DFT results

Calculations on La₃Te₄ (No. 220) with revPBE+D3 yield a heat of formation of -1.65 eV per atom.
With r2SCAN0, we obtain for K₃SmGa₃B₁₂S₁₂I (No. 182) a heat of formation of -0.99 eV per atom.
In experiments on ThO2 (Fm-3m), the band gap is 5.75 eV. With LC-ωPBE, we obtain for fluorite thorium dioxide (on the r2SCAN structure) a theoretical VBM–CBM gap of 11.58 eV.
Measurements on CaSiN2 (Pbca) find an optical gap of 4.16 eV (orthorhombic, powder, diffuse reflection spectrum). Calculations on α-calcium silicon nitride with rVV10 yield a theoretical VBM–CBM gap of 3.37 eV.
With r2SCAN+D3, we obtain for Eu2O2(SO4) (C2/c) a heat of formation of -2.62 eV per atom.
In experiments on TbFeO3 (Pnma), the ordered moment is 4.8 μB (for Fe, 1.5 K, neutron diffraction). Calculations on TbFeO3 (Pnma) with r²SCAN (remark: 4f moments left out) yield a local spin moment on Fe of 3.80 μB.
Experimentally, Zn2Te3O8 (C2/c) has a formation enthalpy of -1722 kJ/mol (powder, 298.15 K, acid-solution calorimetry in 5 N HCl). With HSEsol, we obtain for Zn₂Te₃O₈ (No. 15) a heat of formation of -1.23 eV per atom.
Experimentally, Ba6Ge25 (P4132) has a Debye temperature of 255 K (clathrate type-IX). With HSEsol, we obtain for Ba₆Ge₂₅ (No. 213) (remark: perhaps far from converged in the k-mesh) a Debye characteristic temperature of 262 K.
In the lab, Cr (Im-3m) shows a = 2.88 Å. With BLYP, we obtain for alpha-chromium a cell parameter a of 2.903 Å.
With HSE, we obtain for potassium disilicate (No. 9) a cell parameter a of 16.674 Å, a lattice parameter b of 11.294 Å, a unit-cell parameter c of 10.032 Å and a unit cell parameter beta of 116.68 °.
With GGA-PBE, we obtain for Pd₂Al (No. 62) a mean atomic volume of 14.7 Å³/atom.
With GGA-PBEsol, we obtain for BaV₂O₆·H₂O (No. 19) a C33 of 35.7 GPa, a C44 of 12.9 GPa and a C66 of 25.1 GPa.